Simulation summary

Compound & Symmetry & System & Theory & Remark & Highest zone-center phonon [cm-1] & lab value \\
\hline
orthorhombic tridymite (O₂Si) & C222₁, #20 & under biaxial strain of -1% in the (001) plane & GGA-PBEsol & without LO-TO splitting & 1235 & unstrained O2Si (P42/mnm): highest zone-centre phonon 966.2 cm⁻¹ (Raman) \\
As₂La₃Se & Immm, #71 & in the La₃As₂S lattice & HSE & without LO-TO splitting & 182 & - \\
BaCsN₃O₆ & R3, #146 & in the CsCaN₃O₆ lattice & r²SCAN & without LO-TO splitting & 1401 & - \\
intermetallic TiTaMo₂ & F4̄3m, #216 & - & PET-OMAD-S (machine-learned potential) & without LO-TO splitting & 275 & - \\
Ti4RhIn & P4/mmm & - & MACE-MPA-0 (machine-learned potential) & without LO-TO splitting & 289 & - \\
polar orthorhombic HfO₂ & Pca2₁, #29 & under 2.5 GPa pressure & GGA-PBEsol & without LO-TO splitting & 745 & HfO2 (P21/c) at ambient pressure: highest zone-centre phonon 773 cm⁻¹ (Raman scattering) \\
zinc-blende InP & F-43m & +2% biaxial strain in the (110) plane & LDA+SOC & without LO-TO splitting & 296 & unstrained InP (zinc blende, F-43m): highest zone-centre phonon 302 cm⁻¹ (confocal micro-Raman) \\
MgZn₂In₂O₆ (magnesium zinc indium oxide) & R3m, #160 & - & GGA-PBEsol & without LO-TO splitting & 677 & - \\
Ba2AlNbO6 & Fm-3m & +3% uniaxial strain along [111], other dimensions held & GGA-PBEsol & without LO-TO splitting & 728 & - \\
Mg2HgZn2Se5 & R3m & +2% uniaxial strain along [11-20] & r²SCAN & without LO-TO splitting & 323 & - \\
Cd₂MgO₃SZn & Pm, #6 & uniaxial strain ε = -0.8% along [010] & GGA-PBEsol & without LO-TO splitting & 521 & - \\
α-quartz GeO₂ & - & under biaxial strain of +1.5% in the (0001) plane & r2SCAN+D3(BJ) & without LO-TO splitting & 946 & unstrained GeO2 (P3121): highest zone-centre phonon 960 cm⁻¹ (Raman) \\
CdSe & R3m & - & r²SCAN & without LO-TO splitting & 198 & - \\
AgNi2VS4 & P-42m & +2.4% uniaxial strain along [110], other dimensions held & GGA-PBEsol & without LO-TO splitting & 445 & - \\
intermetallic LiTiRhPb & F4̄3m, #216 & - & BLYP & without LO-TO splitting & 334 & - \\
Se₂Te₂TiW & P6̄m2, #187 & - & r2SCAN+rVV10 & without LO-TO splitting & 289 & - \\
intermetallic TaRhPt & P6₃/mmc, #194 & - & r²SCAN & without LO-TO splitting & 220 & - \\
Ti₂MoAlC₂ (titanium molybdenum aluminum carbide) & P6₃mc, #186 & - & GGA-PBEsol & without LO-TO splitting & 693 & - \\
HfNb₂O₄ (hafnium niobium oxide) & I4₁/amd, #141 & in the HfV₂O₄ lattice & PET-OMat-S (machine-learned potential) & doubtful: this method may have relaxed the cell to another structure than the given one; without LO-TO splitting & 682 & - \\
intermetallic Pt₂AuCu₃ & P4/mmm, #123 & - & r²SCAN & without LO-TO splitting & 206 & - \\
ordered PbSe₀.₈Te₀.₂ & R3̄m, #166 & under 8 GPa pressure & GFN1-xTB (tight binding) & without LO-TO splitting & 202 & - \\
RhPtGe (rhodium platinum germanide) & F4̄3m, #216 & - & r²SCAN & without LO-TO splitting & 242 & - \\
gamma AlTi & - & -3% uniaxial deformation along [001], cell otherwise fixed & GGA-PBEsol & without LO-TO splitting & 338 & - \\
stannite Cu₂SiTe₄Zn & - & under 3 GPa pressure & r²SCAN & without LO-TO splitting & 366 & - \\